Computed values

- LiNbO3-type MgTiO3, Mo substituting for Ti, 1 in every 8 substituted: PBE0 (remark: doubtful) theoretical maximum bandgap in the neighbourhood of the Fermi energy 2.485 eV; vs observed: undoped MgTiO3 (geikielite, R-3): band gap 3.7 eV
- BaZnO2 in Cmcm, neutral native O interstitial, supercell of 32 atoms: DD-RSH-CAM theoretical maximum bandgap in the neighbourhood of the Fermi energy 5.455 eV, theoretical E_LUMO − E_HOMO 5.455 eV
- delafossite CuAlO2 in R-3m, Cr substituting for Al, 1 in every 16 substituted: HSE06 hybrid DFT theoretical maximum bandgap in the neighbourhood of the Fermi energy 3.480 eV, theoretical E_LUMO − E_HOMO 3.480 eV, total magnetic moment per cell 3 μB, maximum spin magnetic moment on a single atom 2.606 μB
- In2GaAl3Sb6 in P1, Pb substituting for Al (site 1 of 2), 1 in 9: r²SCAN+rVV10 theoretical maximum bandgap in the neighbourhood of the Fermi energy 0.584 eV, theoretical E_LUMO − E_HOMO 0.000 eV
- K2SrThSe4 in P2/m: M05-2X theoretical maximum bandgap in the neighbourhood of the Fermi energy 5.167 eV, theoretical E_LUMO − E_HOMO 5.167 eV
- Ga2AlP2As in P3m1, neutral Al vacancy (next to 1 As and 3 P), supercell of 36 atoms: DD-r²SCANH (remark: doubtful: the moment doesn't fit the electron count, so bands are partly filled on this k-mesh) theoretical maximum bandgap in the neighbourhood of the Fermi energy 1.022 eV, theoretical E_LUMO − E_HOMO 0.000 eV, total magnetic moment per cell 2 μB, maximum spin magnetic moment on a single atom 0.276 μB
- sodalite-type Ca4Al6O13: r²SCAN0 theoretical maximum bandgap in the neighbourhood of the Fermi energy 6.598 eV, theoretical E_LUMO − E_HOMO 6.598 eV
- Zn7Se5Te2 in R3m, neutral interstitial Li, supercell of 42 atoms: r2SCAN meta-GGA theoretical maximum bandgap in the neighbourhood of the Fermi energy 0.806 eV, theoretical E_LUMO − E_HOMO 0.000 eV
- Bi2InSe4I in C2/m, neutral Kr interstitial, 24-atom cell: GW (G₀W₀@r²SCAN) theoretical maximum bandgap in the neighbourhood of the Fermi energy 1.521 eV, theoretical E_LUMO − E_HOMO 1.521 eV
- kawazulite (Bi2Te2Se), Hf substituting for Bi, 1 in every 14 substituted: rVV10 theoretical maximum bandgap in the neighbourhood of the Fermi energy 0.434 eV, theoretical E_LUMO − E_HOMO 0.000 eV; vs observed: undoped Bi2Te2Se (kawazulite, rhombohedral tetradymite-type, R-3m): band gap 0.3 eV (single crystal, 295 K, infrared reflectance with Kramers-Kronig analysis)
- MgPbSnS3 in P3m1, neutral Mg vacancy, supercell of 24 atoms: HSE06 hybrid DFT theoretical maximum bandgap in the neighbourhood of the Fermi energy 1.147 eV, theoretical E_LUMO − E_HOMO 1.147 eV
- Na2LaYSe4 in P2/m: DD-r²SCANH theoretical maximum bandgap in the neighbourhood of the Fermi energy 3.405 eV, theoretical E_LUMO − E_HOMO 3.405 eV
- Cs2ThBr5I in I4mm: r2SCAN meta-GGA theoretical maximum bandgap in the neighbourhood of the Fermi energy 4.027 eV, theoretical E_LUMO − E_HOMO 4.027 eV
- 3R-ScCuO2, Ag substituting for Cu, 1 in every 7 substituted: DSH theoretical maximum bandgap in the neighbourhood of the Fermi energy 4.522 eV, theoretical E_LUMO − E_HOMO 4.522 eV; vs observed: undoped ScCuO2 (3-layer polytype, R-3m): optical gap 3.88 eV (powder, UV-vis absorption spectra)
- ordered Sn0.8Ge0.2S0.9Se0.1 in P1, neutral Se-on-S antisite defect (site 2 of 9), supercell of 40 atoms: HSE12 (remark: doubtful: the k-points may have missed a band edge, or a crossing of bands) theoretical maximum bandgap in the neighbourhood of the Fermi energy 0.253 eV, theoretical E_LUMO − E_HOMO 0.253 eV
- Ca2LaTaO6 in R-3: HSE06 hybrid DFT theoretical maximum bandgap in the neighbourhood of the Fermi energy 5.376 eV, theoretical E_LUMO − E_HOMO 5.376 eV